Simulation summary

Task: estimate the r²SCAN+rVV10 result for Ag2Al2SSe3 in No. 5 (under uniaxial strain of +3.6% in the [100] direction).
Answer: strain energy 4.103 meV atom⁻¹ and uniaxial stress (+ tensile, − compressive) 1.628 GPa

Task: estimate the PET-OMAD-S (machine-learned potential) result for In2SnPb in No. 119 (under uniaxial strain of +2% in the [010] direction) (remark: doubtful: it relaxed to a cell whose proportions differ from the given one's by over 8%).
Answer: lowest zone-center optical phonon frequency (negative if imaginary) 51.57 cm-1

Task: estimate the PBEsol result for Sc4N2O3 in C2/m.
Answer: Hill shear modulus 81.67 GPa, VRH Young's modulus 208.1 GPa, Poisson's ratio (Hill) 0.274, longitudinal acoustic velocity (polycrystalline average) 8.232 km/s and polycrystalline shear wave velocity 4.591 km/s

Q: What does OFR2 give for La3C in No. 166?
A: The average DOS within approximately ±0.2 eV of the Fermi level is 1.288 states/eV per atom and the average electron speed at the Fermi level is 2.517 10⁵ m/s.

Q: What does PBEsol give for SrLaAuGa in No. 216?
A: The E_f is -0.56 eV/atom.

Task: estimate the r²SCAN result for Cs2La2SSe3 in No. 156 (ε_biax = +0.75% in the (0001) plane).
Answer: volume per atom 35.8 Å³ per atom

Task: estimate the HSE06 result for CaGa3 in No. 221 (remark: without LO-TO splitting).
Answer: maximum zone-center phonon frequency (no LO-TO splitting) 228 cm-1

Task: estimate the r²SCAN+rVV10 result for MoCo2 in No. 71 (ε_biax = +2% in the (001) plane).
Answer: average DOS within approximately ±0.2 eV of the Fermi level 0.787 states/eV per atom, average electron speed at the Fermi level 3.564 10⁵ m/s, DOS spin polarization near E_F -34.63 % and highest spin magnetic moment among all atomic sites 1.481 Bohr magnetons

Task: estimate the PBEsol result for LaTiGaGe2 in I-4m2 (remark: without LO-TO splitting).
Answer: maximum zone-center phonon frequency (no LO-TO splitting) 270 cm-1

Task: estimate the PET-MAD-S 1.6 (machine-learned potential) result for CsRbAl2S4 in C2.
Answer: E_f -1.56 eV/atom

Task: estimate the HSE06+BSE result for GaAlSSe2 in No. 9.
Answer: refractive index at λ = 589 nm from the Bethe–Salpeter equation 2.725

Q: What does r²SCAN+D3(BJ) give for CaCdAsH in No. 186 (under uniaxial strain of +1% in the [11-20] direction) (remark: without LO-TO splitting)?
A: The maximum zone-center phonon frequency (no LO-TO splitting) is 1381 cm-1.

Task: estimate the r²SCAN result for SrCa2Sb2 in No. 164.
Answer: E_f -1.25 eV/atom

Q: What does r²SCAN+SOC give for AgAl in No. 10?
A: The volume per atom is 16.4 Å³ per atom.
Measurements on AgAl (R-3m) find a volume of 17.18 Å³/atom (diffraction).

Task: estimate the optB88-vdW result for SrCu in No. 166 (under uniaxial strain of -3% in the [0001] direction).
Answer: lowest zone-center optical phonon frequency (negative if imaginary) 75.68 cm-1

Q: What does PBEsol give for zinc blende SrO in No. 216 (remark: without LO-TO splitting)?
A: The maximum zone-center phonon frequency (no LO-TO splitting) is 326 cm-1.
Experiment gives SrO (Fm-3m) a highest zone-centre phonon of 224.2 cm⁻¹ (TO mode).